Simulation summary

Crystal & Symmetry & Case & Functional & V/N [Å³/atom] & experiment \\
\hline
Mn & #225 & 4 GPa & MEAM (force field) & 12.2 & Mn (I-43m) at ambient pressure: volume 12.21 Å³/atom (298 K, diffraction) \\
Ca5Co17Ge6Si2 & #38 & - & DFT-PBE & 15.1 & - \\
beta-SiC & - & - & CHGNet 0.3.0 (machine-learned potential) & 10.5 & volume 10.35 Å³/atom (diffraction) \\
PdAg3 & I4/mmm & - & DFT (LDA) & 15.5 & - \\
wurtzite CuI & - & - & GFN1-xTB (tight binding) & 29.7 & volume 28.51 Å³/atom (diffraction) \\
AgLiCl2 & #166 & - & PET-MAD-S 1.6 (machine-learned potential) & 19.3 & - \\
Y2Ti2O3S3 & #115 & 2.5 GPa & MACE-MPA-0 (machine-learned potential) & 17.1 & - \\
fluorite-type SrCl2 & Fm-3m & started as fluorite & DFT-PBEsol & 27.5 & volume 28.23 Å³/atom (diffraction) \\